Crystal	Symmetry	System	Theory	Remark	Result	experiment
Zr₃V₃SiAs₂	P6̄2m	-	r²SCAN	-	D_calc 6.678 g/cm^3; mean nearest-neighbour distance 2.623 angstrom; lattice constant a 6.944 angstrom; c 3.599 angstrom; mean distance between the vanadium site and the 12 closest atoms 2.870 angstrom	-
CsLiCdTe₂	I4̄m2	-	r²SCAN	-	D_calc 4.882 g/cm^3; mean nearest-neighbour distance 3.098 angstrom; lattice constant a 4.665 angstrom; c 15.86 angstrom; mean distance between the tellurium site and the 4 closest atoms 2.868 angstrom	-
SnHg₄S₂Te₃	Cm	-	GGA-PBEsol	-	D_calc 8.442 g/cm^3; mean nearest-neighbour distance 2.688 angstrom; lattice constant a 7.558 angstrom; lattice parameter b 4.141 angstrom; c 17.21 angstrom; β angle of the conventional unit cell 92.62 degrees	-
Ru₂PdPtO₈	Immm	-	r²SCAN	-	D_calc 8.216 g/cm^3; mean nearest-neighbour distance 1.944 angstrom; lattice constant a 6.290 angstrom; lattice parameter b 6.356 angstrom; c 6.385 angstrom; average distance between Pd and its 6 nearest neighbours 2.026 angstrom	-
Ba₂GeO₄ (barium orthogermanate)	Ama2	-	r²SCAN	-	D_calc 5.435 g/cm^3; lattice constant a 8.203 angstrom; lattice parameter b 10.07 angstrom; c 6.085 angstrom	Ba2GeO4 (orthorhombic, Pnma): density = 5.71 g/cm³
LaCoSi	P4/nmm	-	GGA-PBEsol	-	D_calc 6.549 g/cm^3; mean nearest-neighbour distance 2.541 angstrom; lattice constant a 3.991 angstrom; c 7.192 angstrom; mean distance between the lanthanum site and the 8 closest atoms 3.022 angstrom	a = 4.064, c = 7.169 Å (polycrystal, X-ray diffraction)
Sc₄O	Pm3̄m	-	GGA-PBEsol	-	D_calc 3.600 g/cm^3; mean nearest-neighbour distance 2.429 angstrom; lattice constant a 4.487 angstrom; average first-shell bond length around the Sc site 2.863 angstrom	-
RbAuO2	Cmcm	-	r²SCAN	-	D_calc 6.029 g/cm^3; mean nearest-neighbour distance 2.213 angstrom; lattice constant a 4.655 angstrom; lattice parameter b 12.30 angstrom; c 6.048 angstrom; mean distance between the rubidium site and the 6 closest atoms 2.928 angstrom	density = 6.2 g/cm³ (KCuO2 type, X-ray diffraction), a = 4.56, b = 12.3, c = 5.96 Å (on the paper's own axes)
AuGaSe2	P-4m2	-	r²SCAN	-	D_calc 7.164 g/cm^3; mean nearest-neighbour distance 2.489 angstrom; lattice constant a 4.001 angstrom; c 6.148 angstrom; mean distance between the gold site and the 4 closest atoms 2.595 angstrom	-
Pt₄ZrS₅Se₅	P3m1	-	r2SCAN+D3(BJ)	-	D_calc 7.638 g/cm^3; mean nearest-neighbour distance 2.476 angstrom; lattice constant a 3.649 angstrom; c 26.90 angstrom; mean distance between the platinum site and the 6 closest atoms 2.454 angstrom	-
K₂CuAs	Cmcm	-	HSE06	-	D_calc 3.161 g/cm^3; mean nearest-neighbour distance 2.873 angstrom; lattice constant a 10.08 angstrom; lattice parameter b 7.612 angstrom; c 5.933 angstrom; average distance between K and its 15 nearest neighbours 3.684 angstrom	-
Ti₂Mo	I4/mmm	-	r²SCAN	-	D_calc 6.454 g/cm^3; mean nearest-neighbour distance 2.692 angstrom; lattice constant a 3.213 angstrom; c 9.556 angstrom; mean distance between the titanium site and the 14 closest atoms 2.976 angstrom	-
MgNb₂Ni₃	P4/mmm	-	r²SCAN	-	D_calc 7.693 g/cm^3; mean nearest-neighbour distance 2.659 angstrom; lattice constant a 2.765 angstrom; c 10.90 angstrom; mean distance between the nickel site and the 12 closest atoms 2.701 angstrom	-
Al₅P₃Se₃	Pmm2	-	HSE06	-	D_calc 3.113 g/cm^3; mean nearest-neighbour distance 2.364 angstrom; lattice constant a 3.863 angstrom; lattice parameter b 11.59 angstrom; c 5.534 angstrom; average distance between Al and its 4 nearest neighbours 2.387 angstrom	-
Sn₃As₂Se₆	P3̄	-	GGA-PBEsol	-	D_calc 5.414 g/cm^3; mean nearest-neighbour distance 2.588 angstrom; lattice constant a 7.211 angstrom; c 6.674 angstrom; mean Se NN distance 2.446 angstrom	-
Ga₂SbP	P4̄m2	-	HSE06	-	D_calc 4.969 g/cm^3; mean nearest-neighbour distance 2.472 angstrom; average distance between P and its 4 nearest neighbours 2.428 angstrom; average distance between Sb and its 4 nearest neighbours 2.602 angstrom	-
Mo₃WC₄	Cm	-	GGA-PBEsol	-	D_calc 9.948 g/cm^3; mean nearest-neighbour distance 2.120 angstrom; lattice constant a 6.023 angstrom; lattice parameter b 5.946 angstrom; c 5.085 angstrom; β angle of the conventional unit cell 107.6 degrees	-
HfMo4Se9Te	P3m1	-	r2SCAN+rVV10	-	D_calc 7.160 g/cm^3; mean nearest-neighbour distance 2.581 angstrom; lattice constant a 3.430 angstrom; mean distance between the molybdenum site and the 6 closest atoms 2.558 angstrom	-
H₄SnP₂F₂	C2/m	-	r2SCAN+D3(BJ)	-	D_calc 2.880 g/cm^3; mean nearest-neighbour distance 1.609 angstrom; lattice constant a 12.28 angstrom; lattice parameter b 3.999 angstrom; c 5.429 angstrom; β angle of the conventional unit cell 105.6 degrees	-
CaSnSb₂O₈	Cmmm	-	HSE06	-	D_calc 5.927 g/cm^3; mean nearest-neighbour distance 2.001 angstrom; lattice constant a 7.013 angstrom; lattice parameter b 6.642 angstrom; c 6.379 angstrom; β angle of the conventional unit cell 89.99 degrees	-
BaNi₃Ag₂	P6/mmm	-	r²SCAN	-	D_calc 8.247 g/cm^3; mean nearest-neighbour distance 2.706 angstrom; lattice constant a 5.396 angstrom; c 4.225 angstrom; mean distance between the nickel site and the 8 closest atoms 2.661 angstrom	-
Ga₅AlSb₆	P3m1	-	r²SCAN	-	D_calc 5.291 g/cm^3; mean nearest-neighbour distance 2.655 angstrom; lattice constant a 4.327 angstrom; c 21.41 angstrom; mean distance between the antimony site and the 4 closest atoms 2.659 angstrom	-
NaGeN	P6₃mc	-	r²SCAN	-	D_calc 4.306 g/cm^3; mean nearest-neighbour distance 2.150 angstrom; lattice constant a 3.072 angstrom; c 10.35 angstrom; mean distance between the nitrogen site and the 3 closest atoms 1.999 angstrom	-
MgZrAu₂Si₂	P6̄m2	-	r²SCAN	-	D_calc 8.930 g/cm^3; mean nearest-neighbour distance 2.590 angstrom; lattice constant a 4.167 angstrom; c 6.995 angstrom; mean distance between the zirconium site and the 14 closest atoms 3.040 angstrom	-
MgCu₂Sn	P4/mmm	-	r²SCAN	-	D_calc 6.949 g/cm^3; mean nearest-neighbour distance 2.788 angstrom; lattice constant a 4.184 angstrom; c 3.686 angstrom; mean distance between the copper site and the 12 closest atoms 2.845 angstrom	-
AlSBr	Pmn2₁	-	r2SCAN+D3(BJ)	-	D_calc 2.998 g/cm^3; mean nearest-neighbour distance 2.255 angstrom; lattice constant a 3.689 angstrom; lattice parameter b 7.934 angstrom; c 5.259 angstrom; mean distance between the aluminum site and the 4 closest atoms 2.278 angstrom	-
Fe3Si	I4/mmm	-	GGA-PBEsol	-	D_calc 7.688 g/cm^3; mean nearest-neighbour distance 2.394 angstrom; average distance between Si and its 8 nearest neighbours 2.394 angstrom	Fe3Si (Fm-3m): density = 7.191 g/cm³ (single crystal, 293 K)
Si4GeC3	P-43m	-0.8% biaxial strain in the (001) plane	r²SCAN	-	D_calc 3.664 g/cm^3; mean nearest-neighbour distance 1.987 angstrom; minimum first-shell coordination distance d_min of C 1.958 angstrom; longest C bond length in the first coordination shell 1.961 angstrom; strain perpendicular to the (001) plane 0.547 %	-
SrPdF₆	Fm3̄m	+2% isotropic strain within the (001) plane	r²SCAN	-	D_calc 3.097 g/cm^3; mean nearest-neighbour distance 1.974 angstrom; minimum first-shell coordination distance d_min of F 1.909 angstrom; longest F bond length in the first coordination shell 1.921 angstrom; strain perpendicular to the (001) plane -0.308 %	-
HfZrVN3	P3m1	-	r²SCAN	not the ground state; doubtful	D_calc 9.285 g/cm^3; mean nearest-neighbour distance 2.182 angstrom; lattice constant a 3.157 angstrom; c 7.514 angstrom; mean distance between the vanadium site and the 6 closest atoms 2.153 angstrom	-
Ba₂CuN₂	I4/mmm	-	r²SCAN	-	D_calc 5.696 g/cm^3; mean nearest-neighbour distance 2.175 angstrom; lattice constant a 4.054 angstrom; c 12.99 angstrom; mean distance between the barium site and the 5 closest atoms 2.848 angstrom	-
Zr₂Al	P6̄2m	-	r²SCAN	-	D_calc 5.490 g/cm^3; mean nearest-neighbour distance 2.992 angstrom; lattice constant a 5.526 angstrom; c 4.791 angstrom; mean distance between the zirconium site and the 12 closest atoms 3.137 angstrom	Zr2Al (phase not stated): density = 5.654 g/cm³ (X-ray density)